Computed values

trigonal PtSnSe4 [#164], P on the Se site (PSe) (next to 3 Pt), doped with 25% phosphorus / PBE+D3(BJ) / density of states within about 0.4 eV of the Fermi level: 0.314 states/eV per atom
WCu2S4, As on the S site (AsS) in a sheet, doped with 25% arsenic / MS2 (remark: doubtful) / work function: 5.69 eV
rhombohedral IrAl [#166] / DFT-r2SCAN / density of states within about 0.2 eV of the Fermi level: 0.469 states/eV per atom / mean Fermi velocity: 7.625 10⁵ m/s
tetragonal Nb3B2 [#127], O on the B site (OB), on 1 of 12 sublattice sites / MACE-MPA-0 (machine-learned potential) / substitution energy: 0.25 eV
hexagonal Co6ZrSi2Ge4 [#187] / WC / energy of mixing from ZrCo6Ge6 and ZrCo6Si6 in the P6/mmm structure: -2.046 meV/atom
Li2Mg4CoAu [R-3m], (11-20) surface, 9.0 Å film / DFT-PBEsol / mean distance to the nearest neighbour: 2.663 Å / distance between the film's outermost nuclei: 7.184 Å / shortest distance between two atoms: 2.559 Å
zinc-blende SnC [F-43m] / HSE06@PBE / calculated band gap: 1.57 eV
monoclinic ordered In2Te2.5S0.5 [#8], neutral Te monovacancy (VTe) (site 3 of 3), 30-atom supercell, referenced to the pure elements / PET-OMat-S (machine-learned potential) / formation energy: 0.81 eV
Sr2FeH6 [Fm-3m], (111) surface, 12.9 Å film / DFT-HSE06 (remark: doubtful) / ionization potential: 3.78 eV
Al3Cu2, (010)-oriented film, around 9 Å thick, {331} surface in the parent cubic setting, substitutional Sn on the outermost Al sites / DFT-PBE / density of states within about 0.2 eV of the Fermi level: 0.362 states/eV per atom
rhombohedral Cd2NF [#166], (11-20) surface plane, slab thickness = 5.2 Å / AM05 / surface energy: 1.18 J/m2
orthorhombic WNbB2 [#38], (010) surface plane, slab thickness = 6.4 Å / DFT-PBE / work function: 4.42 eV
Ga3Al2PAs4 [R3m], (11-20) surface, 6.0 Å film / DFT-PBE / electron affinity: 4.85 eV
3R-GaSe, two-dimensional crystal, 3 ML / rev-vdW-DF2 / electron effective mass: 0.13 m_e
B20 MnSi [#198], (001) surface plane, slab thickness = 4.5 Å / DFT-PBE / density of states within about 0.2 eV of the Fermi level: 0.643 states/eV per atom / spin polarisation near the Fermi level: -20.78 % / largest spin moment on one atom: 2.853 μB
R8 Si [#148], (11-20) surface plane, H-terminated 7.1 Å slab / DFT (LDA) / ionization potential: 4.99 eV
B2 YMg / SevenNet-0 (machine-learned potential) / formation energy: -0.11 eV/atom [experimental value: formation enthalpy -25.2 kJ/mol (powder)]
monoclinic NiCoSi4 [#12], (001) surface plane, slab thickness = 6.4 Å / DFT-PBEsol / mean distance to the nearest neighbour: 2.281 Å / distance between the film's outermost nuclei: 5.363 Å / shortest distance between two atoms: 2.247 Å
rhombohedral HgAc4LiGe2 [#166] / DFT-r2SCAN / density of states within about 0.4 eV of the Fermi level: 0.807 states/eV per atom
orthorhombic SnPbCs2I4Br2 [#47] / SevenNet-l3i5 (machine-learned potential) (remark: doubtful: the cell and its end members may not have kept one structure) / energy of mixing from Cs2PbSnBr6 and Cs2PbSnI6 in the P4/mmm structure: 14.39 meV/atom
orthorhombic Zn3Cd2Mg3S8 [#35] / DFT-r2SCAN / formation energy: -1.18 eV/atom
monoclinic Ni3Pd2PtIr2Si4 [#6] / SevenNet-0 (machine-learned potential) / bulk modulus: 185 GPa
monoclinic NiPdGe2 [#11] / DFT-PBE / formation energy: -0.36 eV/atom
orthorhombic ordered Ta0.5Nb0.5Al3 [#65], neutral Nb-on-Ta antisite defect (NbTa), -0.75% biaxial strain in the (010) plane ({001} in the parent tetragonal cell), 32-atom supercell, referenced to the pure elements / DFT-PBE (remark: doubtful: it includes the strain energy of another functional's geometry) / formation energy: -0.44 eV